DFT results

AlB3N4 (space group Imm2) by rev-vdW-DF2 -> cell volume per atom 10.1 Å^3/atom
Sc2AlBiO6 (space group #146), keeping the Sc2TiBiO6 lattice by PBE -> calculated Eg^dir 2.597 eV
α-quartz GeO2, +0.75% (11-20) biaxial strain by rigid-ion Morse (force field) -> cell volume per atom 16.9 Å^3/atom [observed: unstrained GeO2 (P3221): volume 13.53 Å³/atom (diffraction)]
Sr2MgReSe6 (space group #225) by MACE-MPA-0 (machine-learned potential) -> lowest optical-branch frequency at the BZ center (negative for an imaginary mode) -71.22 1/cm
Fe2Pt3Ni3 (space group #25), +1.6% (001) biaxial strain by PBEsol -> longest center-to-vertex distance in the Pt coordination polyhedron 2.731 Å, out-of-plane strain ε⊥ for the (001) orientation -1.319 %
NiMoP2 (space group P63/mmc), +1.2% uniaxial strain along [0001] by PBE -> density of states within about 0.2 eV of the Fermi energy 0.312 states/eV per atom, elastic strain energy 1.601 meV per atom, σ (uniaxial, tension positive) 2.900 GPa
ordered GaP0.5As0.25Sb0.25 (space group #82) by GFN1-xTB (tight binding) -> lowest optical-branch frequency at the BZ center (negative for an imaginary mode) 60.15 1/cm
ordered CdSe0.5Te0.5 (space group #156), +1.6% (0001) biaxial strain by PBE+D3(BJ) -> cell volume per atom 32.3 Å^3/atom